- eta-AuSn$_4$ (#68): r2SCAN unit cell dimension a 6.490 Å, unit-cell edge length b 12.03 Å, length of lattice vector c 6.534 Å, mass density 8.748 g/cc, average nearest-neighbor distance 2.891 Å [measured: a = 6.516 Å (298 K, Bond X-ray diffractometry, on the paper's own axes); AuSn4 (Aea2): density 8.931 g/cm³ (297.8 K, specific gravity of alloy at this composition)]
- NaCu2PSe4 (I-42m): PET-MAD-S 1.6+D3(BJ) (machine-learned potential) shear modulus (VRH average) 14.13 GPa, isotropic Young's modulus in the Voigt–Reuss–Hill (VRH) scheme 38.79 GPa, C11 78.83 GPa, C12 50.96 GPa, C13 45.76 GPa, C33 46.99 GPa
- Al$_6$O$_{12}$W (#148), at 6 GPa: DSH calculated E$_g$^dir 5.959 eV
- AuGaSe$_2$ (#84), +2% biaxial strain in the (110) plane: HSE06 (remark: without LO-TO splitting) highest-frequency Γ mode without LO–TO splitting 285 cm⁻¹
- BCuSe$_2$ (#12): PBEsol B$_0$ 36 GPa
- BaO$_6$TiW (#149): CHGNet 0.3.0+D3(BJ) (machine-learned potential) (remark: without LO-TO splitting) highest-frequency Γ mode without LO–TO splitting 727 cm⁻¹
- Cd$_2$Rh$_3$Sb (#164), on the lattice of Rh3Zn2Sb: r2SCAN+D3(BJ)-ATM+SOC DOS near E$_F$ (about ±0.2 eV) 0.542 states/eV per atom
- CdIr2Sn2 (P-3m1): PBEsol (remark: without LO-TO splitting) highest-frequency Γ mode without LO–TO splitting 193 cm⁻¹
- NOV (#14): mBJ harmonic mean of the directional hole effective masses 0.946 m₀
- ZrGeO$_4$ (zirconium germanate) (#31): r2SCAN volume per atom 11.1 Å³/atom [measured: ZrGeO4 (I41/a): volume 10.41 Å³/atom (diffraction)]
- GeSi$_2$ (#141), +1.6% biaxial strain in the (001) plane: LDA energy relative to the unstrained structure 5.096 meV per atom, mean in-plane stress σ$_∥$ (positive = tensile) 2.457 GPa
- CoCuTiW (#47): HSE06 volume per atom 13.1 Å³/atom